Ba₂CdWO₆ (space group I4/m), under 6 GPa
functional: DFT-HSE06
remark: without LO-TO splitting
maximum zone-center phonon frequency (no LO-TO splitting): 882 1/cm
measured: Ba2CdWO6 (Fm-3m) at ambient pressure: highest zone-centre phonon 845 cm⁻¹ (powder, Raman)

Ti2CN (space group P-3m1)
functional: SevenNet-0 (machine-learned potential)
V/N: 10 Å3/atom